As2Se3 (space group P21/c)
functional: PBE+D3(BJ)
formation enthalpy: -0.09 eV/atom
expt.: formation enthalpy -86.11 kJ/mol (powder, 298.15 K, fluorine combustion calorimetry)

ordered Mg0.2Zn0.8Te (space group Cm), neutral vacant tellurium site (site 3 of 5), 30-atom cell, from the pure elements
functional: MACE-MPA-0 (machine-learned potential)
formation enthalpy: 3.24 eV

eitelite Na2MgC2O6
functional: r²SCAN
computed largest gap near EF: 5.280 eV
computed electronic gap between occupied and empty levels: 5.280 eV

delta′-Ti2N, neutral interstitial hydrogen, 30-atom cell
functional: PBEsol
D(E) averaged from about 0.4 eV below to about 0.4 eV above EF: 0.497 states/eV per atom